Simulation summary

crystal, symmetry, case, functional, remark, result, lab value
zinc metastannate(010) slab, Pnc2, t_film = 15.6 Å, mBEEF, -, theoretical Eg^dir 1.471 eV, "bulk ZnSnO3 (R-3): optical gap 3.7 eV (at an unstated temperature, by optical absorption)"
ZrSnSe4 (zirconium tin selenide), Cmc21, "atomically thin sheet, 1 ML", rVV10, -, theoretical Eg^dir 0.968 eV, -
Hg1 S3 Te2 Zn4(11-20) slab, R3m, t_film = 4.1 Å, PBEsol+D3(BJ), -, theoretical Eg^dir 2.579 eV, -
Pb3 S1 Te3 Zn1(110) slab, Amm2, t_film = 10.3 Å, HSE06, -, theoretical Eg^dir 1.624 eV, -
BiAlO3 (bismuth aluminum oxide), Pnma, "(100)-oriented surface, t_film = 10.8 Å", HSE06, -, theoretical Eg^dir 3.566 eV, -
Na2AgCl3, I4/mmm, "(100) surface, 7.8 Å film", N12-SX, -, theoretical Eg^dir 3.705 eV, -
Bi2 Pb1 Po4, R-3m, "atomically thin sheet, 1 ML", LDA, -, theoretical Eg^dir 0.754 eV, -
Hf3Zr2SSe9, Cm, -, HSE12, -, theoretical Eg^dir 1.511 eV, -
MgHg2Zn2Te5 (magnesium mercury zinc telluride), I-4m2, -, HSEsol, -, theoretical Eg^dir 1.046 eV, -
PbZnO2, P4mm, "sheet, 1 layer", r2SCAN, -, theoretical Eg^dir 2.090 eV, -
Ag2 Cd1 Se2 Si1 Te2(110) slab, Fmm2, t_film = 15.1 Å, HSE06, -, theoretical Eg^dir 1.967 eV, -
Rb2CuVS4, Fddd, -, PBEsol, -, theoretical Eg^dir 1.559 eV, -
As4 Ga1 In4 P1, Cm, -, HISS, -, theoretical Eg^dir 0.988 eV; directional harmonic mean hole mass ⟨1/mh*⟩⁻¹ 0.140 m₀, -
Pb1 Se1 Te1 Zn1, P3m1, "atomically thin sheet, 3 monolayers", rVV10, -, theoretical Eg^dir 0.543 eV, -
SrSn2Se3 (strontium tin selenide), -, "slab model of the (010) surface, thickness: approx. 11 Å, indexing: ordered cell, substitution: Te for outermost Se", HSE12, -, theoretical Eg^dir 1.439 eV, -
Cs3 O2 S2 V1(100) slab, Imm2, t_film = 16.3 Å, HISS, -, theoretical Eg^dir 3.688 eV, -
MgZnS2 (magnesium zinc sulfide), P3m1, "(11-20)-oriented surface, t_film = 7.8 Å", HSE12, -, theoretical Eg^dir 4.443 eV, -
Ag2 Ba1 Se2 Si1 Te2, C2, -, PBEsol, doubtful: the gap is so narrow that the bands may be crossed or inverted, theoretical Eg^dir 0.139 eV, -
Cd1 S2 Se2 Zn3(010) slab, Cm, t_film = 4.0 Å, r2SCAN+D4, -, theoretical Eg^dir 2.857 eV, -
KSrRhH6 (potassium strontium rhodium hydride), F-43m, "(110)-oriented surface, t_film = 5.4 Å", r2SCAN, -, theoretical Eg^dir 3.792 eV, -
CdSnWO6 (cadmium tin tungsten oxide), P42nm, "(100)-oriented surface, t_film = 9.7 Å", HISS, -, theoretical Eg^dir 4.579 eV, -
Al2O3, P21/c, "(001) surface, 10.1 Å film", HSE12s, -, theoretical Eg^dir 4.882 eV, "bulk Al2O3 (α, R-3c): band gap 8.8 eV (direct)"
BYNO(110) slab, Fm-3m, t_film = 5.9 Å, HSE06@PBE, -, theoretical Eg^dir 3.725 eV, "bulk Ba2YNbO6 (Fm-3m): band gap 3.8 eV (powder, diffuse reflectance)"
K2MgGeSe4, -, "(100) film, about 12 Å thick (on the ordered crystal's own axes), with S for the outermost Se", r2SCAN, -, theoretical Eg^dir 2.663 eV, -